compound, symmetry, system, functional, remark, result, lab value
BiTeS, #12, -, DFT (PBEsol), -, lattice parameter a 15.14 Å; cell length b 4.244 Å; lattice constant c 5.666 Å; density 6.768 g/cc; mean nearest-neighbor separation 2.727 Å; angle β between the conventional lattice vectors a and c 96.32 °, -
Al₂B₃P₄As, #160, -, vdW-DF-C09, doubtful: it includes the strain energy of another functional's geometry, formation energy from the elements -0.21 eV atom⁻¹, -
K₂MgZnF₆, #225, -, WC, doubtful, reciprocal of the direction-averaged inverse hole effective mass 4.664 m0, -
yttrium orthoaluminate, #62, -2.4% equibiaxial strain in (001), DFT-LDA, -, computed band gap 5.25 eV, -
Ba₃Sr₂SnS₆, #5, -, r2SCAN+rVV10+SOC, doubtful, reciprocal of the direction-averaged inverse hole effective mass 1.337 m0, -
HgBe₃S₃Se, #160, uniaxial strain ε = +1% along [112̄0], r2SCAN meta-GGA, -, elastic strain energy 0.562 meV atom⁻¹; uniaxial stress (tension positive) 1.012 GPa, -
rock-salt magnesium oxide, -, "[001], [110] shear strain component = +4.5%", DFT (PBEsol), -, "min. optical phonon freq. at Γ (imag. as negative) 384.4 1/cm; relative permittivity ε_r (electronic contribution, averaged over directions) 3.251; orientationally averaged refractive index in the long-wavelength limit 1.803", "unstrained MgO (Fm-3m): refractive index 1.7 (at 2200 nm, 298 K); unstrained MgO (cubic, Fm-3m): electronic permittivity 2.964"
Hf₃O, #167, -, BEEF-vdW, without LO-TO splitting, highest-frequency Γ mode without LO–TO splitting 434 1/cm, -
Ca₆Sn₂NF, #225, -, DFT-LDA, -, volume 21.8 A^3/atom, -
SrAu₂Sn₂, #139, -, r2SCAN meta-GGA, -, c-axis resistivity–mean free path product 19.51 10⁻¹⁶ Ω m², -
Cu₂CdGeSSe₃, #8, at a pressure of 3 GPa, PET-MAD-S 1.6 (machine-learned potential), -, min. optical phonon freq. at Γ (imag. as negative) 40.61 1/cm, -
HfTiBS, R3m, -, MACE-MPA-0 (machine-learned potential), -, formation energy from the elements -1.09 eV atom⁻¹, -
Li2ThSnSe4, P2/m, -, PET-OMat-S+D3(BJ) (machine-learned potential), -, formation energy from the elements -1.24 eV atom⁻¹, -
CaO, Pm-3m, -, OFR2, -, volume 12.1 A^3/atom, "CaO (Fm-3m): volume 13.95 Å³/atom (298 K, diffraction)"
2H-tin disulfide, #164, -, optPBE-vdW, -, volume 24.2 A^3/atom, -
CdHg2Zn2Se5, I-4m2, -1% biaxial strain in the (001) plane, CAM-B3LYP, -, volume 26.6 A^3/atom, -